Computed values

When orthorhombic Co3MoTi3V3W2 in Imm2, No. 44 is calculated with DFT-PBEsol, the mean atomic volume is 13 Å³ per atom.
We ran DFT-r2SCAN on Ba2BiSbO6 in C2/m (+1% uniaxial strain along [100]) (remark: without LO-TO splitting) and found that its highest Γ-point phonon frequency is 681 cm⁻¹.
We ran DFT-PBEsol on tetragonal S4Ta in P4/mcc, No. 124 and found that its density of states within about 0.2 eV of the Fermi energy is 0.234 states/eV per atom, its G_H is 55.96 GPa, its polycrystalline Young's modulus (Hill) is 134.3 GPa, its second-order elastic constant C11 is 174.6 GPa, its second-order elastic constant C12 is 32.94 GPa and its second-order elastic constant C13 is 19.41 GPa.
When tetragonal Cd4HgS5 in I-4m2, No. 119 is calculated with DFT (LDA), the lowest optical phonon frequency at Γ (imaginary shown as negative) is 25.16 cm⁻¹.
We ran PET-OMat-S (machine-learned potential) on AlMo5 in Cmmm and found that its G_H is 80.63 GPa, its polycrystalline Young's modulus (Hill) is 214.5 GPa, its ν_H is 0.330, its longitudinal sound velocity v_l (polycrystalline) is 5.948 km/s, its transverse elastic wave velocity in the polycrystal is 2.996 km/s and its θ_D from elastic constants is 400.2 K.
When In4GaAl3Sb8 in I-4m2 is calculated with DFT-HSE06, the electron effective mass m* is 0.06 m₀.
We ran DFT-HSE06 on rhombohedral AsIMg2 in R3m, No. 160 and found that its calculated smallest valence-to-conduction band gap at the same k-point is 2.088 eV.
When tetragonal PtZn2 in I4/mmm, No. 139 (keeping the PtAu2 lattice) is calculated with DFT-PBEsol (remark: doubtful), the ⟨v_F⟩ is 8.161 10⁵ m/s.
When tetragonal BiCu2LaO2Te2 in P4mm, No. 99 is calculated with DFT-r2SCAN, the heat of formation is -1.3 eV/atom.
We ran DFT-r2SCAN on tetragonal Co2NiTa in P4/mmm, No. 123 and found that its density of states within about 0.2 eV of the Fermi energy is 0.286 states/eV per atom, its ⟨v_F⟩ is 3.572 10⁵ m/s, its spin polarization near E_F is -84.92 % and its maximum atom-resolved spin moment is 0.614 μ_B.
When orthorhombic OsPd5 in Cmmm, No. 65 is calculated with MACE-MPA-0 (machine-learned potential), the mean atomic volume is 15 Å³ per atom.
We ran DFT-HSE06 on rhombohedral Ga2In2N5Sb in R3m, No. 160 and found that its calculated VBM–CBM gap is 0.0 eV.
We ran GAM on tetragonal Li3NbO4 in I-42m, No. 121 and found that its K_0 is 57 GPa.
We ran DFT-HSE06 on orthorhombic OSiSr3 in Imma, No. 74 and found that its mean atomic volume is 26 Å³ per atom. As measured, OSiSr3 (Pnma) has a volume of 25.54 Å³/atom (diffraction).
When rhombohedral AlLiO6PbSn in R3, No. 146 is calculated with HSE12+SOC, the calculated VBM–CBM gap is 3.1 eV.
We ran PET-OMAD-S (machine-learned potential) on tetragonal CaP2Ru2 in I4/mmm, No. 139 and found that its K_0 is 113 GPa.
When rhombohedral AgCNS in R3m, No. 160 is calculated with DFT-PBEsol, the lowest optical phonon frequency at Γ (imaginary shown as negative) is 67.15 cm⁻¹, the direction-averaged optical dielectric constant is 3.804, the isotropically averaged refractive index n(λ → ∞) is 1.950 and the Δn (n_e − n_o) is 0.306.
When 10H-CSi in P3m1, No. 156 (biaxially strained by +1% in the (10-10) plane, cell otherwise fixed) is calculated with DFT-PBEsol, the ΔE vs. the undeformed cell is 3.656 meV per atom and the mean in-plane stress (negative in compression) is 5.554 GPa.
We ran DFT-r2SCAN on B20 GeRu ((111)-plane biaxial strain: +0.75%) and found that its mean atomic volume is 14 Å³ per atom.
We ran TM on In4AlP5 in R3m and found that its heat of formation is -0.2 eV/atom.
We ran DFT-PBEsol on Sn2GeSi5 in P3m1 (-1.6% biaxial strain in the (0001) plane) and found that its mean atomic volume is 23 Å³ per atom.
When monoclinic CoIr2Ni in C2/m, No. 12 is calculated with DFT-PBEsol, the mean atomic volume is 12 Å³ per atom.
We ran vdW-DF-cx on cubic BaF6Ti in Fm-3m, No. 225 and found that its ν_H is 0.357.
We ran DFT (LDA) on orthorhombic Ag2Se2SnTe in Cmc21, No. 36 (remark: doubtful: it includes the strain energy of another functional's geometry) and found that its heat of formation is -0.1 eV/atom.